{"formula": "zinc blende mercuric selenide", "sg": "No. 216", "xc": "PET-OMat-S (machine-learned potential)", "cell volume per atom [Å^3/atom]": 30.8, "expt.": "volume 28.07 Å³/atom (diffraction)"}
{"formula": "As₂Ga₄PSb", "sg": "No. 8", "xc": "GGA-PBE", "cell volume per atom [Å^3/atom]": 24.4}
{"formula": "MnCoAlSi", "sg": "F-43m", "xc": "PET-OMat-S (machine-learned potential)", "cell volume per atom [Å^3/atom]": 11.2}
{"formula": "C54 titanium digermanide", "xc": "GGA-PBEsol", "cell volume per atom [Å^3/atom]": 15.5, "expt.": "volume 15.97 Å³/atom (diffraction)"}
{"formula": "BrInSb₂Se₄", "sg": "No. 12", "xc": "PBE+D3(BJ)", "cell volume per atom [Å^3/atom]": 27.0, "expt.": "volume 27.35 Å³/atom (293 K, diffraction)"}
{"formula": "Ir₃Pd", "sg": "No. 221", "xc": "GGA-PBEsol", "cell volume per atom [Å^3/atom]": 14.2}
{"formula": "GeO₈Si₂Sn", "sg": "No. 2", "xc": "GGA-PBE", "cell volume per atom [Å^3/atom]": 9.5}
{"formula": "CeO₂S₂Zr", "sg": "No. 160", "xc": "MACE-MPA-0+D3(BJ) (machine-learned potential)", "cell volume per atom [Å^3/atom]": 18.3}